crystal, space group, case, method, remark, result, lab value
tetragonal lanthanum tetraboride, "P4/mbm, no. 127", -, MS2, -, average volume per atom 11.0 Å^3/atom, volume 11.21 Å³/atom (diffraction)
monoclinic Ag₇PbP₃S₁₂, "P2₁/c, no. 14", -, BEEF-vdW, it relaxed far from the starting structure, average volume per atom 23.5 Å^3/atom, "volume 21.37 Å³/atom (293 K, diffraction)"
normal spinel magnesium aluminium oxide, -, -, B3LYP, "of the electrons alone, at long wavelengths", RI 1.68; refractive index anisotropy (Δn) 0.000, "refractive index 1.72 (cubic spinel, ceramic)"
chalcopyrite silver gallium ditelluride, -, -, rVV10, -, average volume per atom 32.1 Å^3/atom, volume 29.51 Å³/atom (diffraction)
orthorhombic PbBi₂S₄, "Pnma, no. 62", -, "BEEF-vdW, Reuss's bound, as under hydrostatic pressure", it relaxed far from the starting structure, compression modulus 27 GPa, "bulk modulus 43.9 GPa (galenobismutite, single crystal, single-crystal X-ray diffraction)"
ZrSiS, P4/nmm, -, BLYP, -, elastic modulus C33 129 GPa; elastic modulus C44 73.9 GPa; elastic modulus C66 99.8 GPa, -
tetragonal Cs₂Hg₆S₇, "P4₂nm, no. 102", -, MS2, -, formation energy from the elements -0.45 eV/atom, -
Pb3BiV3O12, Cc, -, r2SCANh, -, computed bandgap energy 3.63 eV, -
huebnerite manganese tungsten oxide, -, -, rev-vdW-DF2, -, compression modulus 132 GPa, "bulk modulus 131 GPa (single crystal, high-pressure single-crystal diffraction of Macavei and Schulz)"
monoclinic NaCeP₂Se₆, "P2₁/c, no. 14", -, hybrid DFT (HSE06), -, formation energy from the elements -0.93 eV/atom, -
B2 caesium chloride, -, -, SCAN, without LO-TO splitting, maximum zone-center phonon frequency (no LO-TO splitting) 98 cm⁻¹, "CsCl (Pm-3m): highest zone-centre phonon 101 cm⁻¹ (film, far-infrared transmission)"
trigonal iron diiodide, "P3̄m1, no. 164", -, HSEsol, -, formation energy from the elements -0.59 eV/atom, "formation enthalpy -104.6 kJ/mol (C6, 298 K)"
dhcp lanthanum metal, -, -, optB88-vdW, -, compression modulus 28 GPa, "bulk modulus 24.617 GPa (298 K, isothermal)"
tetragonal lutetium lithium fluoride, "I4₁/a, no. 88", -, HSE06+D3, -, effective isotropic shear modulus μ 37.2 GPa; polycrystalline Young's modulus E 98.6 GPa; Poisson coefficient ν in the isotropic approximation 0.326; elastic modulus C11 141 GPa; elastic modulus C12 60.2 GPa; elastic modulus C13 68.2 GPa, -
spherocobaltite (cobaltous carbonate), -, -, revPBE+D3, D3 may have made this false, a-axis lattice constant 4.687 angstrom; cell length c 14.854 angstrom, a = 4.68 Å (cobaltocalcite)
cubic yttrium platinum antimonide, "F4̄3m, no. 216", -, B3LYP, -, a-axis lattice constant 6.665 angstrom, a = 6.538 Å (MgAgAs type)
perovskite lanthanum rhodium oxide, -, on the r2SCAN structure, QSGW, -, computed bandgap energy 2.54 eV, band gap 1.35 eV
Ni2Mo3O8, P63mc, -, DFT (LDA), -, a-axis lattice constant 5.681 angstrom; cell length c 9.496 angstrom, "a = 5.747, c = 9.863 Å (15 K, neutron powder diffraction)"
filled skutterudite LaRu₄P₁₂, -, -, vdW-DF2, -, formation energy from the elements -0.52 eV/atom, -
half-Heusler titanium nickel stannide, -, -, revPBE+D3, -, computed smallest direct gap 1.24 eV, -
cubic CsPbCl3, Pm-3m, -, "HSE06, corrected for spin-orbit coupling", -, formation energy from the elements -1.55 eV/atom, -
cubic dimagnesium plumbide, "Fm3̄m, no. 225", -, DFT (r2SCAN), -, computed smallest direct gap 0.67 eV, -
YAP (yttrium monoaluminate), -, -, r2SCAN+D4, -, formation energy from the elements -3.70 eV/atom, "formation enthalpy -1813.4 kJ/mol (perovskite, 298 K)"
eta-Ti₄Ni₂O, -, -, DFT (r2SCAN), -, effective isotropic shear modulus μ 99.7 GPa; polycrystalline Young's modulus E 250 GPa; Poisson coefficient ν in the isotropic approximation 0.255; elastic modulus C11 300 GPa; elastic modulus C12 106 GPa; elastic modulus C13 106 GPa, "Ti4Ni2O (phase not stated): Young's modulus 261.9 GPa (reaction phase in brazed joint, nanoindentation)"